Simulation summary

At the HSE06 level, KLaSn2O6 [Imm2] shows a computed smallest direct gap of 3.558 eV.

At the WC level, tetragonal ordered AgIn0.5Ga0.5Se2 [I-4] shows a computed smallest direct gap of 0.198 eV. As measured, AgIn0.5Ga0.5Se2 (alloy, I-42d) has a band gap of 1.4 eV (optical transmission edge).